{"compound": "rock-salt NaBr", "space_group": "Fm-3m", "system": "at 1 GPa", "expt.": "NaBr (Fm-3m): highest zone-centre phonon = 135 cm⁻¹ (film, far-infrared transmission)", "method": "PET-OMAD-S (machine-learned potential)", "remark": "without LO-TO splitting", "highest Γ-point phonon frequency [1/cm]": 150}
{"compound": "L12 ScPd3", "space_group": "Pm-3m, no. 221", "method": "PET-OMAD-S (machine-learned potential)", "remark": "without LO-TO splitting", "highest Γ-point phonon frequency [1/cm]": 212}
{"compound": "CdSc2Se4", "space_group": "I-4, no. 82", "method": "PET-OMAD-S (machine-learned potential)", "remark": "without LO-TO splitting", "highest Γ-point phonon frequency [1/cm]": 286}
{"compound": "rock-salt NaF", "space_group": "Fm-3m, no. 225", "expt.": "highest zone-centre phonon = 250.5 cm⁻¹", "method": "PET-OMAD-S (machine-learned potential)", "remark": "without LO-TO splitting", "highest Γ-point phonon frequency [1/cm]": 236}
{"compound": "hcp Ag", "space_group": "P6_3/mmc, no. 194", "system": "ε_[1-100] = +2%, uniaxial", "method": "DFT-PBEsol", "remark": "without LO-TO splitting", "highest Γ-point phonon frequency [1/cm]": 178}
{"compound": "rock-salt MgS", "system": "15 GPa", "expt.": "MgS (Fm-3m) at ambient pressure: highest zone-centre phonon = 240 cm⁻¹ (infrared spectroscopy)", "method": "PET-OMAD-S (machine-learned potential)", "remark": "without LO-TO splitting", "highest Γ-point phonon frequency [1/cm]": 361}
{"compound": "TaMoN2", "space_group": "P-6m2, no. 187", "method": "PET-OMat-S (machine-learned potential)", "remark": "without LO-TO splitting", "highest Γ-point phonon frequency [1/cm]": 607}
{"compound": "RbLaS2", "space_group": "R-3m, no. 166", "method": "DFT-PBEsol", "remark": "without LO-TO splitting", "highest Γ-point phonon frequency [1/cm]": 238}
{"compound": "α-Sn", "space_group": "Fd-3m, no. 227", "expt.": "Sn (diamond cubic (alpha-Sn), Fd-3m): highest zone-centre phonon = 198 cm⁻¹ (film, 300 K, Raman spectroscopy)", "method": "DFT-PBEsol", "remark": "without LO-TO splitting", "highest Γ-point phonon frequency [1/cm]": 181}
{"compound": "BaClI", "space_group": "P4/nmm, no. 129", "method": "PET-OMAD-S (machine-learned potential)", "remark": "without LO-TO splitting", "highest Γ-point phonon frequency [1/cm]": 183}
{"compound": "hcp Y", "method": "DFT-PBE", "remark": "without LO-TO splitting", "highest Γ-point phonon frequency [1/cm]": 152}
{"compound": "Sr2ZnP2", "space_group": "I4/mmm, no. 139", "method": "rev-vdW-DF2", "remark": "without LO-TO splitting", "highest Γ-point phonon frequency [1/cm]": 399}